Within DD-r2SCANH, ScGaN₂ [C2/m] is found to have a calculated band gap of 2.31 eV.
CsSbCl6 [R-3] (+2.4% biaxial strain in the (0001) plane, other dimensions held) was studied in RS-DDH, where its calculated band gap equals 4.89 eV.
Within r2SCANh+SOC, Y2S2Se [Immm] is found to have a calculated band gap of 2.82 eV.
Within DFT-HSE06, Cs₂AgAuTiS₄ [C222] (at 0.5 gigapascals) is found to have a calculated band gap of 2.16 eV.
Within DFT (LDA), GeSi₅ [I4̄m2] (at 3 gigapascals) is found to have a calculated band gap of 0.36 eV.
HfPd₅ [Cmmm] (lattice fixed to that of TiPd₅) was studied in DFT-HSE06, where its calculated band gap equals 0.00 eV.
In the lab, InGaP2 (alloy, F-43m) shows a band gap of 1.9 eV (295 K). CuAu-ordered InGaP2 [P-4m2] was studied in DFT-HSE06, where its calculated band gap equals 1.80 eV.
Within DFT-PBEsol, Al₅As₃Sb₂ [I4̄m2] is found to have a calculated band gap of 0.91 eV.
NaMg₂AlSe₄ [I4̄2m] (lattice fixed to that of NaMg₂AlS₄) was studied in DFT-HSE06, where its calculated band gap equals 4.01 eV.
GaB₂As₃ [P3m1] was studied in HSE12, where its calculated band gap equals 0.95 eV.
Within SCAN0, LaCuSe₂ [C2/m] is found to have a calculated band gap of 3.11 eV.
Cu₂CdSiSTe₃ [Cm] was studied in AM05, where its calculated band gap equals 0.41 eV.